Calculated properties

hcp titanium / vdW-DF-cx / elastic modulus C33: 197 GPa / elastic modulus C44: 42.5 GPa / elastic modulus C66: 49.1 GPa [experimental value: C33 = 181 GPa (hcp), C44 = 46.27 GPa (hcp, single crystal, 298 K), C66 = 35 GPa (hcp)]
hematite (ferric oxide) / revPBE / elastic modulus C33: 250 GPa / elastic modulus C44: 55.4 GPa / elastic modulus C66: 70.2 GPa [experimental value: C33 = 299.2 GPa (single crystal, 298 K, ultrasonic), C44 = 85 GPa (α, 300 K), C66 = 93.5 GPa (hematite, single crystal)]
yttrium nickel borocarbide (I4/mmm) / r2SCAN+D3 / elastic modulus C33: 289 GPa / elastic modulus C44: 68.8 GPa / elastic modulus C66: 144 GPa [experimental value: C33 = 261 GPa (single crystal, 300 K, resonant ultrasound spectroscopy), C44 = 64.4 GPa (single crystal, 300 K, resonant ultrasound spectroscopy), C66 = 140 GPa (77 K, ultrasonic phase method)]
rocksalt barium oxide / HSE06+D3 / elastic modulus C33: 148 GPa / elastic modulus C44: 35.5 GPa / elastic modulus C66: 35.5 GPa [experimental value: C44 = 34.4 GPa (rocksalt)]
barium magnesium fluoride (Cmc2₁) / revPBE / elastic modulus C33: 86.3 GPa / elastic modulus C44: 15.4 GPa / elastic modulus C66: 25.8 GPa
gamma-copper(I) iodide / DFT-HSE06 / elastic modulus C33: 47.9 GPa / elastic modulus C44: 20.6 GPa / elastic modulus C66: 20.6 GPa [experimental value: C44 = 18.2 GPa (sphalerite)]
ZnAl2O4 spinel (Fd-3m) / BLYP / elastic modulus C33: 266 GPa / elastic modulus C44: 138 GPa / elastic modulus C66: 138 GPa [experimental value: C44 = 139 GPa (spinel, single crystal, 298 K, Brillouin scattering)]
Fe₄O₅ (Cmcm) / PBE+U / elastic modulus C33: 255 GPa / elastic modulus C44: 61.3 GPa / elastic modulus C66: 57.7 GPa